crystal & space group & case & experiment & theory & remark & result \\
\hline
ordered GaSe$_{0.25}$S$_{0.75}$ & P6$_3$/mmc, No. 194 & - & - & hybrid DFT (HSE06) & - & calculated smallest direct band-gap energy E$_g$,dir 2.79 eV; calculated SOC-corrected band gap 2.76 eV; ρ 3.73 g/cc; energy above the convex hull of competing phases 4 meV atom⁻¹ \\
intermetallic Mn$_{15}$Co$_{21}$Zn$_2$ & P-1, No. 2 & - & - & DFT (r2SCAN) & - & volume per atom 12 Å³ per atom \\
intermetallic YPt$_2$Cu$_7$Au$_3$ (011) & Imm2, No. 44 & - & - & DFT (r2SCAN) & - & surface energy 1.3 J/m² \\
Cr$_4$Gd$_4$SiO$_{20}$ & C2/m, No. 12 & Cu$_{\mathrm{i}}$ defect & - & DFT (r2SCAN) & may include the filling of a band & Cu binding energy (one added atom) 0.61 eV \\
Hf$_3$N$_4$ (hafnium nitride) & Pnma, No. 62 & - & Hf3N4 (cubic (c-Hf3N4), I-43d): density = 13.06 g/cm³ & DFT (r2SCAN) & - & ρ 11.83 g/cc; cohesive energy per atom 7.31 eV/atom \\
YCu$_3$Al$_2$O$_6$ (yttrium copper aluminum oxide) & C2/m, No. 12 & - & - & DFT (r2SCAN) & - & modulus of elasticity in shear 66 GPa; E 173 GPa \\
CaReO4 & I41/a & (118) surface & - & DFT (r2SCAN) & - & surface energy 0.7 J/m² \\
Al$_3$NdCe$_2$CaSiO$_{12}$ & C2/c, No. 15 & - & - & r2SCAN+U & 4f levels left out & calculated smallest direct band-gap energy E$_g$,dir 1.85 eV \\
chalcopyrite CdSiAs$_2$ & I-42d, No. 122 & - & - & G0W0 from r2SCAN (with r2SCAN's spin-orbit coupling added) & - & calculated lowest direct G₀W₀ quasiparticle gap including SOC 1.45 eV; calculated offset of the smallest direct gap above the band gap in G0W0 with SOC 0.00 eV \\
C12F10 & Fdd2 & B on C's site & - & the study of a defect (r2SCAN+rVV10, against HSE06's band edges) & - & mid-gap defect formation energy in the most favourable chemical-potential limit 3.31 eV \\
Nb$_2$La$_2$O$_7$Br$_2$ & P4$_2$/m, No. 84 & - & - & hybrid DFT (HSE06) & - & calculated bandgap 3.0 eV \\
CoGe (cobalt germanide) & P-62m, No. 189 & - & CoGe (P213): band gap = 0 eV (metallic, no gap) & DFT (r2SCAN) & - & calculated bandgap 0.0 eV \\